Calculated properties

AlB2-type tantalum diboride by r2SCAN meta-GGA => phonon-limited resistivity at 300 K 12 μΩ cm; vs measured: resistivity = 14 μΩ cm (298 K, probably sintered sample)
Nb2TiC3 (No. 164) by DFT (PBEsol) => phonon-limited resistivity at 300 K 18 μΩ cm
hcp Sc (P63/mmc) by DFT (PBEsol) => phonon-limited resistivity at 300 K 41 μΩ cm; vs measured: resistivity = 61 μΩ cm (hexagonal close packed, 293 K)
silver (No. 225) by r2SCAN meta-GGA => phonon-limited resistivity at 300 K 2 μΩ cm; vs measured: resistivity = 1.61 μΩ cm (bulk)
β′-MgAg, +3% equibiaxial strain in (001) by DFT (PBEsol) (remark: doubtful: the k-mesh, or the interpolation on it, may be too coarse) => phonon-limited resistivity at 300 K 4 μΩ cm; vs measured: unstrained MgAg (Pm-3m): resistivity = 4.873 μΩ cm
B2 YZn (Pm-3m), -1.5% uniaxial strain along [001] by DFT (PBEsol) => phonon-limited resistivity at 300 K 67 μΩ cm; vs measured: unstrained YZn (β' (ordered beta-brass type), Pm-3m): resistivity = 30 μΩ cm (single crystal, 298 K, approximate value)
MgAlSi (No. 129) by DFT (PBEsol) => phonon-limited resistivity at 300 K 10 μΩ cm
body-centered cubic rubidium by r2SCAN meta-GGA => phonon-limited resistivity at 300 K 5 μΩ cm; vs measured: resistivity = 12.84 μΩ cm (bcc, 293 K)
fcc copper by DFT (PBEsol) => phonon-limited resistivity at 300 K 2 μΩ cm; vs measured: resistivity = 1.678 μΩ cm (polycrystal, 293 K, handbook value)
fcc iridium, (001) biaxial strain, ε_∥ = +3%, ε_⊥ = 0 by DFT (PBEsol) => phonon-limited resistivity at 300 K 6 μΩ cm; vs measured: unstrained Ir (Fm-3m): resistivity = 5.3 μΩ cm (293 K)
NbCu2Ir (P4/mmm) by DFT (PBEsol) => phonon-limited resistivity at 300 K 32 μΩ cm
rock salt yttrium monoselenide (No. 225) by r2SCAN meta-GGA => phonon-limited resistivity at 300 K 44 μΩ cm
LaZn5 (P6/mmm) by DFT (PBEsol) => phonon-limited resistivity at 300 K 30 μΩ cm
α-Ti (P63/mmc), -1.2% biaxial strain in the (0001) plane by DFT (PBEsol) => phonon-limited resistivity at 300 K 45 μΩ cm; vs measured: unstrained Ti (α hcp, P63/mmc): resistivity = 42 μΩ cm
rock salt scandium monosulfide (No. 225), +1.6% axial strain in the [001] direction by r2SCAN meta-GGA => phonon-limited resistivity at 300 K 41 μΩ cm; vs measured: unstrained ScS (Fm-3m): resistivity = 20 μΩ cm (300 K)
cubic zirconium nitride, -2% equibiaxial strain in (001) by DFT (PBEsol) => phonon-limited resistivity at 300 K 10 μΩ cm; vs measured: unstrained ZrN (NaCl type, Fm-3m): resistivity = 13.6 μΩ cm (298 K)
HfNbCN (P3m1) by r2SCAN meta-GGA => phonon-limited resistivity at 300 K 26 μΩ cm
C15 lanthanum dialuminide by r2SCAN meta-GGA => phonon-limited resistivity at 300 K 51 μΩ cm
Ir2Sb (Fm-3m) by DFT (PBEsol) => phonon-limited resistivity at 300 K 5 μΩ cm
ordered NbAs0.5P0.5 (No. 187) by DFT (PBEsol) (remark: doubtful) => phonon-limited resistivity at 300 K 24 μΩ cm
AlB2-type niobium diboride (No. 191) by DFT (PBEsol) (remark: doubtful) => phonon-limited resistivity at 300 K 9 μΩ cm; vs measured: resistivity = 32 μΩ cm (300 K)
D022 tantalum trialuminide by DFT (PBEsol) (remark: doubtful) => phonon-limited resistivity at 300 K 24 μΩ cm; vs measured: resistivity = 141.9 μΩ cm
NbAl2Ir (No. 123) by DFT (PBEsol) => phonon-limited resistivity at 300 K 20 μΩ cm
delta′-NbN (P63/mmc), +2.4% biaxial strain in the (0001) plane by DFT (PBEsol) => phonon-limited resistivity at 300 K 16 μΩ cm; vs measured: unstrained NbN (cubic, Fm-3m): resistivity = 58 μΩ cm
aluminum (No. 225), [001] axis strained by +2%, remaining dimensions unchanged by r2SCAN meta-GGA => phonon-limited resistivity at 300 K 2 μΩ cm; vs measured: unstrained Al (Fm-3m): resistivity = 2.8 μΩ cm (293 K)
beta-cobalt aluminide, +0.75% axial strain in the [110] direction by DFT (PBEsol) => phonon-limited resistivity at 300 K 4 μΩ cm; vs measured: unstrained CoAl (Pm-3m): resistivity = 16.6 μΩ cm
rock salt lanthanum monosulfide, (001) biaxial strain, ε_∥ = +3%, ε_⊥ = 0 by r2SCAN meta-GGA => phonon-limited resistivity at 300 K 25 μΩ cm; vs measured: unstrained LaS (Fm-3m): resistivity = 25 μΩ cm (295 K)
NbWGe4 (No. 123), cell parameters taken from VWGe4 by DFT (PBEsol) => phonon-limited resistivity at 300 K 15 μΩ cm
γ-titanium aluminide (No. 123), +1.5% equibiaxial strain in (001) by DFT (PBEsol) => phonon-limited resistivity at 300 K 20 μΩ cm; vs measured: unstrained TiAl (phase not stated): resistivity = 48.5 μΩ cm (fused sample)
epsilon-dititanium nitride (No. 136), +3.6% equibiaxial strain in (001) by DFT (PBEsol) => phonon-limited resistivity at 300 K 29 μΩ cm
NbMo (No. 221), (1,1) superlattice by r2SCAN meta-GGA => phonon-limited resistivity at 300 K 4 μΩ cm
B2 ScRu (Pm-3m) by DFT (PBEsol) => phonon-limited resistivity at 300 K 8 μΩ cm